{"formula": "LaIrSi3 (lanthanum iridium silicide)", "sg": "I4mm", "xc": "DFT (PBE)", "volume [Å³ per atom]": 18.3, "measured": "volume 18.04 Å³/atom (diffraction)"}
{"formula": "Rb4CaCd3Cl12 (rubidium calcium cadmium chloride)", "sg": "Im-3m", "xc": "SevenNet-l3i5+D3(BJ) (machine-learned potential)", "volume [Å³ per atom]": 29.0}
{"formula": "FeB-type ZrSi", "xc": "DFT (PBEsol)", "volume [Å³ per atom]": 17.3, "measured": "volume 17.41 Å³/atom (diffraction)"}
{"formula": "Sn12Si7Ge", "sg": "Pm", "xc": "DFT (PBEsol)", "volume [Å³ per atom]": 28.6}
{"formula": "HfTiN2", "sg": "Pmmn", "xc": "SevenNet-0 (machine-learned potential)", "volume [Å³ per atom]": 10.7}
{"formula": "Mn2As", "sg": "P4/nmm", "xc": "PET-OMat-S (machine-learned potential)", "volume [Å³ per atom]": 13.9, "measured": "volume 14.86 Å³/atom (diffraction)"}
{"formula": "AgTlI2", "sg": "I4/mcm", "xc": "PET-OMAD-S (machine-learned potential)", "volume [Å³ per atom]": 31.8, "measured": "volume 33.30 Å³/atom (diffraction)"}
{"formula": "W", "xc": "EAM (force field)", "volume [Å³ per atom]": 15.8, "measured": "volume 15.85 Å³/atom (diffraction)"}
{"formula": "K4IBr2Cl", "sg": "I4/mmm", "xc": "PET-OMat-S (machine-learned potential)", "volume [Å³ per atom]": 34.2}
{"formula": "intermetallic W14TaMo", "sg": "I-42m", "xc": "EAM (force field)", "volume [Å³ per atom]": 16.7}
{"formula": "In2AlGaS3Se", "sg": "Pm", "xc": "DFT (PBEsol)", "volume [Å³ per atom]": 22.0}
{"formula": "InScAlN3 (indium scandium aluminum nitride)", "sg": "Imm2", "xc": "MACE-MPA-0+D3(BJ) (machine-learned potential)", "volume [Å³ per atom]": 10.8}
{"formula": "SiGeO4", "sg": "C222_1", "xc": "MACE-MPA-0 (machine-learned potential)", "volume [Å³ per atom]": 15.7}
{"formula": "K2MoO4 (potassium molybdenum oxide)", "sg": "C2/m", "xc": "r2SCAN meta-GGA", "volume [Å³ per atom]": 18.1, "measured": "volume 18.21 Å³/atom (diffraction)"}
{"formula": "PbGeSSe", "sg": "Pmn2_1", "xc": "DFT (PBE)", "volume [Å³ per atom]": 25.8}
{"formula": "intermetallic SrCa2La", "sg": "P4/mmm", "xc": "r2SCAN meta-GGA", "volume [Å³ per atom]": 43.9}
{"formula": "Ge7C", "sg": "P-43m", "xc": "MACE-MPA-0 (machine-learned potential)", "volume [Å³ per atom]": 19.9}
{"formula": "Ni3Cl5Br", "sg": "Cm", "xc": "vdW-DF2", "volume [Å³ per atom]": 22.9}
{"formula": "Sb2S3", "sg": "C2/m", "xc": "PBE+D3(BJ)", "volume [Å³ per atom]": 23.8, "measured": "Sb2S3 (Pnma): volume 24.25 Å³/atom (diffraction)"}
{"formula": "La2AlFeO6 (lanthanum aluminum iron oxide)", "sg": "P4/mmm", "xc": "DFT (PBE)", "volume [Å³ per atom]": 11.2}
{"formula": "α-PbO2-type GeO2", "sg": "Pbcn", "xc": "DFT (PBEsol)", "volume [Å³ per atom]": 9.2, "measured": "GeO2 (P42/mnm): volume 9.20 Å³/atom (diffraction)"}
{"formula": "CoMgZn3O5 (cobalt magnesium zinc oxide)", "sg": "Imm2", "xc": "MACE-MPA-0 (machine-learned potential)", "volume [Å³ per atom]": 10.1}
{"formula": "BiAsO4", "sg": "I4_1/a", "xc": "DFT (PBE)", "volume [Å³ per atom]": 13.2, "measured": "volume 12.58 Å³/atom (diffraction)"}
{"formula": "ScIn2Al2GaN6", "sg": "Cm", "xc": "PET-OMat-S (machine-learned potential)", "volume [Å³ per atom]": 13.2}
{"formula": "rock-salt TaC", "xc": "r2SCAN meta-GGA", "volume [Å³ per atom]": 11.1, "measured": "volume 11.04 Å³/atom (diffraction)"}
{"formula": "LiRuGa2", "sg": "Fm-3m", "xc": "DFT (PBE)", "volume [Å³ per atom]": 14.0, "measured": "volume 14.03 Å³/atom (diffraction)"}
{"formula": "HfSnS2Se2", "sg": "Pm", "xc": "DFT-LDA", "volume [Å³ per atom]": 23.1}
{"formula": "Ca6AsNSb2", "sg": "Fm-3m", "xc": "DFT (PBE)", "volume [Å³ per atom]": 27.5}
{"formula": "BaSrHf2O6", "sg": "I-42m", "xc": "MACE-MPA-0 (machine-learned potential)", "volume [Å³ per atom]": 14.4}
{"formula": "Al3InN4 (aluminum indium nitride)", "sg": "Pmmm", "xc": "DFT (PBEsol)", "volume [Å³ per atom]": 9.5}
{"formula": "Ga2Al2AsP3", "sg": "Fmm2", "xc": "PET-OMat-S (machine-learned potential)", "volume [Å³ per atom]": 21.5}
{"formula": "CaGe2", "sg": "P-3m1", "xc": "DFT (PBE)", "volume [Å³ per atom]": 23.7}